With GGA-PBE, we obtain for rock-salt KF a volume of 19.8 Å³/atom. In the lab, it shows a volume of 19.11 Å³/atom (diffraction).

Calculations on δ′-NbN in P63/mmc (started as P63/mmc (form 2)) with GGA-PBE yield a volume of 10.6 Å³/atom. Experimentally, it has a volume of 10.55 Å³/atom (diffraction).

Calculations on hcp Ru in P63/mmc with CHGNet 0.3.0 (machine-learned potential) yield a volume of 14.0 Å³/atom. As measured, it has a volume of 13.55 Å³/atom (diffraction).

With SevenNet-0 (machine-learned potential), we obtain for zinc-blende GaBi in F-43m a volume of 33.2 Å³/atom.

With AM05, we obtain for RuNiCuAl3 in Amm2 a volume of 12.6 Å³/atom.

Calculations on orthorhombic BiOF in Pbcm with SevenNet-l3i5+D3(BJ) (machine-learned potential) yield a volume of 14.9 Å³/atom. In the lab, BiOF (P4/nmm) shows a volume of 14.57 Å³/atom (diffraction).

With GGA-PBEsol, we obtain for CoVSi2 in P21 a volume of 11.8 Å³/atom.

With GGA-PBEsol, we obtain for MnTe in P63/mmc (remark: not the ground state) a volume of 21.1 Å³/atom. Experimentally, MnTe (Fm-3m) has a volume of 26.73 Å³/atom (diffraction).